Calculated properties

ZnMoO4 (#2) (temperature: 300) was studied in Boltzmann equation in PET-MAD, on a structure that the potential relaxed and DFT didn't, where its average lattice thermal conductivity at 300 K from the Boltzmann transport equation with a machine-learned potential equals 1.06 W/(m K), its lattice thermal conductivity along the most conductive direction at 300 K from the Boltzmann transport equation with a machine-learned potential equals 1.23 W/(m K), its Boltzmann-transport lattice thermal conductivity κl along the poorest-conducting direction at 300 K from a machine-learned force field equals 0.86 W/(m K), its κL,max/κL,min at 300 K (MLIP, BTE) equals 1.43, its average isotopically pure lattice thermal conductivity at 300 K (BTE, machine-learning potential) equals 1.06 W/(m K) and its mean frequency-normalised phonon linewidth at 300 K from MLIP-based Boltzmann transport equals 6.87 %. Within r²SCAN+U, KCuAlO3 (#51) is found to have an average volume per atom of 14 Å³ per atom. YCo4Sn3Sb9 (#146) was studied in HSE06, where its computed min. direct gap equals 0.64 eV. stibioclaudetite (SbAsO3) (P21/c) was studied in r²SCAN+rVV10, where its ρ_calc equals 5.12 g/cc, its formation energy ΔEcp relative to the most competing phases equals -15 meV/atom and its cohesive energy equals 4.27 eV per atom. The (20-1) surface of NiCr2O7 (P21/c) was studied in r²SCAN+U, where its surface energy equals 0.4 J m⁻². Within Meep, on r²SCAN, FePdP (#189) is found to have a WGP extinction ratio at 193 nm of 28.2 dB and a transmission of the wire grid at 193 nm of 28 %. CdZn3BiSb7 (#4) (temperature: 600, bands: hse06, carriers: electrons, doping: 19) was studied in r²SCAN's bands fitted to HSE06's (with spin-orbit coupling), where its band-gap energy of the bands employed, from HSE06 with spin-orbit coupling (SOC) equals 0.91 eV. Within r²SCAN, the Li3Mn3Sn2 (310) surface (#65) is found to have a surface energy of 0.9 J m⁻². CaAu (#63) was studied in r²SCAN, where its spectral width of the hyperbolic region equals 0.00 eV, its C* equals 15, its CIE L* equals 73, its redness (a*) equals 14, its colour coordinate b* equals 7 and its smallest principal plasma frequency ħω_p equals 4.08 eV. Y2Zn15Al2 (#166) was studied in r²SCAN, where its total magnetic moment per atom equals 0.0 μ_B/atom. Nb2Mo3Ge3 (I4/m) was studied in r²SCAN, where its ρ_calc equals 9.17 g/cc, its formation energy ΔEcp relative to the most competing phases equals 6 meV/atom, its cohesive energy equals 5.49 eV per atom and its DOS at the Fermi level equals 0.51 per eV per atom. Within r²SCAN+U, Ba5AgV3O12 (#176) is found to have a K0 of 57 GPa. SrLaNiO4 (#107) (u: 10.0, j: 1.09, double counting: following, bands: r2scan, kelvin: 600) was studied in r²SCAN+DMFT at 600 K with U = 10 eV and J = 1.09 eV, paramagnetic, with an assumed rate for phonons, where its DMFT-calculated dc resistivity in the PM phase at 600 K equals 268 μΩ·cm. BiSb (#166) was studied in r²SCAN+rVV10, where its ρ_calc equals 8.27 g/cc, its formation energy ΔEcp relative to the most competing phases equals 28 meV/atom, its cohesive energy equals 2.66 eV per atom and its DOS at the Fermi level equals 0.08 per eV per atom. In the lab, it shows a density of 8.392 g/cm³ (284.15 K, specific gravity of Bi-Sb alloy). russellite Bi2WO6 was studied in r²SCAN, where its formation energy equals -1.8 eV per atom. As measured, it has a formation enthalpy of -1441 kJ/mol (oxide-melt solution calorimetry). Sr11O9 (#166) was studied in r²SCAN+rVV10, where its ρ_calc equals 4.66 g/cc, its formation energy ΔEcp relative to the most competing phases equals 51 meV/atom, its cohesive energy equals 5.04 eV per atom and its DOS at the Fermi level equals 0.15 per eV per atom.